{"compound": "Hf2Ni2SiGe3", "space_group": "Pm", "method": "PET-OMat-S (machine-learned potential)", "volume per atom [Å³/atom]": 15.7}
{"compound": "Rb2Cd2OSe2", "space_group": "C2/m", "method": "PBEsol", "volume per atom [Å³/atom]": 26.5}
{"compound": "MgZn2-type BaMg2", "measured": "volume 34.04 Å³/atom (293 K, diffraction)", "method": "PET-MAD-S 1.6 (machine-learned potential)", "volume per atom [Å³/atom]": 34.6}
{"compound": "Ni4In2Sn5Bi", "space_group": "P-42m", "method": "PET-OMat-S (machine-learned potential)", "volume per atom [Å³/atom]": 21.0}
{"compound": "CsOsNO3", "space_group": "Pnma", "measured": "volume 20.53 Å³/atom (diffraction)", "method": "MACE-MPA-0 (machine-learned potential)", "remark": "doubtful: it relaxed to a cell whose proportions differ from the given one's by over 8%", "volume per atom [Å³/atom]": 21.9}
{"compound": "ordered MgTe0.25S0.75", "space_group": "Amm2", "method": "PET-MAD-S 1.6+D3(BJ) (machine-learned potential)", "volume per atom [Å³/atom]": 25.7}
{"compound": "Pt2Ag", "space_group": "I41/amd", "method": "MACE-MPA-0 (machine-learned potential)", "volume per atom [Å³/atom]": 17.4}
{"compound": "Pd5Au4Bi", "space_group": "P4/mmm", "method": "SevenNet-l3i5 (machine-learned potential)", "volume per atom [Å³/atom]": 17.9}
{"compound": "potassium peroxide (KO)", "space_group": "Cmce", "measured": "volume 19.10 Å³/atom (diffraction)", "method": "PBEsol", "volume per atom [Å³/atom]": 18.5}
{"compound": "ordered Si0.5Ge2.5C2", "space_group": "Cm", "method": "GFN1-xTB (tight binding)", "volume per atom [Å³/atom]": 14.1}
{"compound": "SrPbZnReO6", "space_group": "I-4", "method": "SevenNet-l3i5 (machine-learned potential)", "volume per atom [Å³/atom]": 13.0}
{"compound": "ZnInPS", "space_group": "R3m", "method": "r2SCAN+D3(BJ)", "volume per atom [Å³/atom]": 22.6}
{"compound": "NaMg2AlSeS3", "space_group": "Cm", "method": "PBEsol", "volume per atom [Å³/atom]": 23.3}
{"compound": "Ta7W", "space_group": "Cmmm", "method": "r2SCAN", "volume per atom [Å³/atom]": 17.8}
{"compound": "Lu2InF7", "space_group": "Cmmm", "method": "PBEsol", "volume per atom [Å³/atom]": 16.3}
{"compound": "Ca2CdAsBi", "space_group": "Cmc21", "method": "r2SCAN", "volume per atom [Å³/atom]": 28.7}
{"compound": "BaCuSnSb", "space_group": "Cmcm", "method": "PBEsol", "volume per atom [Å³/atom]": 26.4}
{"compound": "V2MoPd", "space_group": "P4/nmm", "method": "HSE06", "volume per atom [Å³/atom]": 14.1}
{"compound": "ZrTaSi", "space_group": "I4/mmm", "method": "PBEsol", "volume per atom [Å³/atom]": 17.7}
{"compound": "Ta2TiMo5", "space_group": "Fmmm", "method": "PET-OMat-S (machine-learned potential)", "volume per atom [Å³/atom]": 16.3}
{"compound": "Ba2SrTi2O7", "space_group": "Cmmm", "method": "r2SCAN", "volume per atom [Å³/atom]": 13.8}
{"compound": "Ta3V2S8", "space_group": "C2/m", "method": "PET-OMat-S (machine-learned potential)", "volume per atom [Å³/atom]": 18.1}
{"compound": "CaLaAuZn", "space_group": "F-43m", "method": "r2SCAN", "volume per atom [Å³/atom]": 25.3}
{"compound": "ScPd6Pb2", "space_group": "P-62m", "method": "r2SCAN", "volume per atom [Å³/atom]": 17.7}